First-principles data

Compound & Symmetry & System & Theory & Remark & Result & experimental value \\
\hline
MnPdCuSn & R-3m & - & r2SCAN meta-GGA & - & rms Fermi velocity 7.64 10⁵ m/s; majority-spin plasma frequency squared minus minority-spin plasma frequency squared 19.2 eV² & - \\
CaAu2Si2 & I4/mmm & - & r2SCAN meta-GGA & - & average volume per atom 18.9 Å³ per atom & volume = 18.70 Å³/atom (diffraction) \\
K2ZrTeO6 & Fm-3m & - & r2SCAN, averaged at 300 K & - & average effective mass of holes 2.00 m_0 & - \\
Na4TiS4 & Pnma & - & HSE06 hybrid DFT & - & calculated VBM–CBM gap 3.68 eV & - \\
RbNaMg2F6 & P4mm & - & r2SCAN meta-GGA & without LO-TO splitting & highest-frequency Γ mode without LO–TO splitting 482 cm-1 & - \\
Mg2SnCl6 & P-31m & - & a fit to the RPA's screening (on r2SCAN's bands) & - & screening wave vector 1.24 Å⁻¹ & - \\
TlNbOF4 & Ama2 & - & r2SCAN+rVV10 & - & density 5.90 g/cm3; decomposition energy (negative if stable) -8 meV atom⁻¹; crystal binding energy relative to isolated atoms 5.19 eV/atom & - \\
β-molybdenum diboride & R-3m & - & linear response in PBEsol & - & electron-phonon coupling constant 0.37 & - \\
Sr3Cd3Sb4 & I-43d & - & DD-RSH-CAM with spin-orbit coupling & - & calculated smallest vertical gap relative to the band gap Eg, both from DD-RSH-CAM 0.13 eV & - \\
NbMoH4 & P4/mmm & - & r2SCAN meta-GGA & - & E_form -0.11 eV/atom & - \\
CaAg2Al3 & P6/mmm & - & r2SCAN meta-GGA & - & magnetic moment per atom 0.00 Bohr magnetons per atom & - \\
IrAsS & Pca21 & - & r2SCAN meta-GGA & - & density 10.13 g/cm3; crystal binding energy relative to isolated atoms 5.02 eV/atom & IrAsS (pyrite type, Pa-3): density = 10.23 g/cm³ (298 K, X-ray density) \\
Cu5Zn4Ga & R-3m & pair: Ga Zn & a learned potential, in random cells that it relaxed and DFT didn't & - & chemical ordering energy from an ML potential on its own optimized structures, without DFT reoptimization 2 meV atom⁻¹ & - \\
YOs2Si2 & I4/mmm & - & r2SCAN meta-GGA & - & r2SCAN electron-phonon resistivity at 300 K in the lowest-resistivity direction 14.22 micro-ohm cm; ratio of the largest to the smallest principal resistivity calculated with r2SCAN 1.43; phonon contribution to the resistivity at 77 K (Ziman formula, r2SCAN meta-GGA) 2.75 micro-ohm cm; temperature coefficient of the phonon-limited resistivity at 300 K 0.374 % per K; Drude relaxation time at 300 K (r2SCAN) 12.0 fs; r2SCAN plasma frequency 4.78 eV & - \\
LaGe & Cmcm & - & r2SCAN+rVV10 & - & average volume per atom 26.7 Å³ per atom & - \\
Ca4MgSi2N6 & C2/m & - & r2SCAN meta-GGA & - & low-frequency dielectric constant 22.7 & - \\
CsWO3(OH) & P21/c & - & HSE06 hybrid DFT & - & calculated direct band gap 5.50 eV & - \\
Cd2SbI & P-4m2 & - & DD-r2SCANH with spin-orbit coupling & - & lowest direct band-to-band transition energy minus band gap in DD-r2SCANH 0.00 eV & - \\
LiCuHfSe2S & Cmcm & - & r2SCAN meta-GGA & - & magnetic moment per atom 0.00 Bohr magnetons per atom & - \\
Mo5Ge3 & I4/mcm & - & DFT (PBE) & - & E_form -0.11 eV/atom & - \\
geikielite (MgTiO3) & R-3 & temperature: 300, grain: 20 & Boltzmann equation in PET-MAD, on a structure that the potential relaxed and DFT didn't & - & directionally averaged lattice contribution to the thermal conductivity at 300 K (MLFF + BTE) 12.43 W/m·K; phonon thermal conductivity in the direction of highest conductivity at 300 K from Boltzmann transport calculations with an ML potential 12.44 W/m·K; smallest principal value of the MLIP-based BTE lattice thermal conductivity tensor at 300 K 12.43 W/m·K; ratio of maximum to minimum directional lattice thermal conductivity at 300 K from the Boltzmann transport equation with a machine learning interatomic potential 1.00; mean phonon thermal conductivity κph at 300 K for isotopically pure material (Boltzmann transport, machine-learned force field) 12.58 W/m·K; average phonon broadening relative to mode frequency at 300 K from the BTE with a machine-learning force field 1.8 % & thermal conductivity = 6.7 W/(m K) (ceramic, 298 K, 1.7% porosity) \\
KYNi3As3O & P4/nmm & - & DFT (PBEsol) & - & average volume per atom 17.3 Å³ per atom & - \\
HfTcN & P4/nmm & - & time-dependent LDA & - & position of the main maximum of −Im(1/ε) in TD-DFT 25.0 eV & - \\
CsCu3S2 & P-3m1 & - & HSE06 hybrid DFT & - & calculated VBM–CBM gap 2.68 eV & - \\